Simulation summary

Formula; Space group; Case; Functional; Remark; Calculated band gap [eV]; experiment
CdI2-type germanium diiodide; P-3m1, #164; lattice parameters and atomic positions from r2SCAN+rVV10; PBE0; -; 3.22; band gap = 2.59 eV (optical measurement)
sapphire (alumina); -; structure relaxed at the r²SCAN level; DD-r2SCANH; -; 10.18; band gap = 8.7 eV (hR10, ceramic, >99% purity)
potassium indium selenide (KInSe2); C2/c, #15; lattice parameters and atomic positions from r2SCAN+rVV10; G0W0 from HSE06; -; 3.31; KInSe2 (C2/c): band gap = 2.71 eV (film, UV/visible spectroscopy)
In2Ag2GeSe6; Cc, #9; -; r2SCAN+D3; -; 0.82; optical gap = 1.55 eV (single crystal, 300 K, at fixed absorption level 300 cm-1, optical transmission)
1T-zirconium disulfide; P-3m1, #164; -; HSEsol; -; 1.71; band gap = 1.7 eV
CaC2-type potassium superoxide; -; -; HSE; -; 2.28; -
B1 samarium monotelluride; -; 4f states included as valence states, at the r2SCAN+U-optimized geometry; CAM-B3LYP; -; 3.80; band gap = 0.63 eV (cubic, 4f-5d transition)
barium mercury sulfide (Ba2HgS5); Pnma, #62; lattice parameters and atomic positions from r2SCAN+rVV10; PBE0; -; 3.39; -
thio-LISICON Li4GeS4; -; structure relaxed at the r²SCAN level; PBE0; -; 4.35; band gap = 4.13 eV (orthorhombic)
Pr3Ga3Ge2O10S3; P-62c; -; HSE06+D3; 4f levels left out; 4.67; -
La2O2Te; I4/mmm; on the r2SCAN structure; B3LYP; -; 3.31; -
Cs2Hg3S4; Ibam; -; HSEsol; -; 2.78; band gap = 2.81 eV (direct)
strontium peroxide; I4/mmm, #139; -; r²SCAN; -; 3.47; -
Dy2Ba3P4S16; Pbcn, #60; structure relaxed at the r²SCAN level; an optimally tuned hybrid; 4f levels left out; 4.24; -
samarium chromite; Pnma, #62; -; HSE06+D3; 4f levels left out; 4.43; -
vacancy-ordered double perovskite rubidium hexabromotellurate; Fm-3m, #225; lattice parameters and atomic positions from r2SCAN+rVV10; G0W0 from r2SCAN, plus r2SCAN's shift by spin-orbit coupling; -; 3.20; optical gap = 2.19 eV (optical)
terbium scandate; Pnma, #62; structure relaxed at the r²SCAN level; LC-ωPBE; 4f levels left out; 11.94; TbScO3 (Pnma): band gap = 5.61 eV (film, ellipsometry)
stannite-type copper cobalt tin sulfide; -; structure relaxed at the r²SCAN level; r2SCAN0; -; 2.40; -
bismuth oxyselenide; I4/mmm, #139; structure relaxed at the r²SCAN level; G0W0 from PBE; -; 1.09; -
NaCl-type ytterbium monosulfide; -; -; r2SCANh; -; 0.10; optical gap = 1.1 eV (optical absorption)
alpha-lanthanum sulfide; -; -; BLYP; -; 1.27; La2S3 (phase not stated): band gap = 2.8 eV
rhenium silicide (Re4Si7); Cm, #8; -; DFT-LDA; -; 0.00; ReSi1.75 (alloy, triclinic, P1): band gap = 0.15 eV (298 K, indirect, optical measurements)
antifluorite rubidium sulfide; Fm-3m, #225; -; BEEF-vdW; -; 1.87; -
zinc-blende GaN; F-43m; -; revPBE; -; 1.46; band gap = 3.28 eV (zincblende, 0 K)